Within rev-vdW-DF2, manganese phosphorus trisulfide [C2/m, No. 12] (biaxial ε∥ = +2%, (001) plane) is found to have a lattice parameter along the a axis of 6.113 Å, a lattice parameter b of 10.60 Å, a unit cell dimension c of 6.655 Å, a density of 2.941 g/cm³, an average nearest-neighbor distance of 2.162 Å and a smallest first-neighbour distance of phosphorus of 2.053 Å. Experiment gives MnPS3 (C2/m) a = 6.083, b = 10.534, c = 6.801 Å (powder XRD refinement, on the paper's own axes).
Within PBE+D3(BJ), WSeTe [P63mc, No. 186] is found to have a lattice parameter along the a axis of 3.387 Å, a unit cell dimension c of 13.24 Å, a density of 9.858 g/cm³, an average nearest-neighbor distance of 2.603 Å, a smallest first-neighbour distance of tellurium of 2.717 Å and a maximum distance from Te to its first-shell neighbors of 2.717 Å.